La2Th3Sn3B in P63/mcm | r2SCAN | incompressibility 63 GPa
PbSi2O6 in P-31m | G0W0@r2SCAN | calculated smallest vertical QP gap minus fundamental QP gap (G₀W₀ without e–h interaction) 0.19 eV
MgCuGe in P4/nmm | r2SCAN+rVV10 | heat of formation -0.20 eV per atom
Sr7LaBi6Br2 in P4/mmm | r2SCAN+rVV10, for the best-conducting or the mean polarisation (remark: above a zero of ε1 at 1.37 eV that is too damped to count) | lowest plasmon energy (best-conducting or mean polarization) 8.45 eV
La3Bi in Pm-3m | r2SCAN | net magnetization 0.00 μB per atom
Bi2SnSe4 in R-3m | HSE06+D3 | calculated E_gap 0.52 eV
Cs2Pt in Pn-3m | r2SCAN+rVV10 | calculated E_gap 0.57 eV
GaAs (gallium(III) arsenide), temperature: 300, bands: hse06, carriers: electrons, doping: 18 | perturbation theory (r2SCAN) | electronic dielectric constant supplied to AMSET 11.6
C40 tantalum disilicide, (0001) slab | r2SCAN | E_vac − EF 4.21 eV [experimental value: TaSi2 (P6422): work function = 4.75 eV]
Li2HgSiSe4 in I-42m | r2SCAN+rVV10 | V/N 23.7 Å³ per atom
ordered KIn0.5Ga0.5S2 in C2/c | r2SCAN | heat of formation -1.20 eV per atom
IrPtGa3 in P-4c2 | r2SCAN | net magnetization 0.00 μB per atom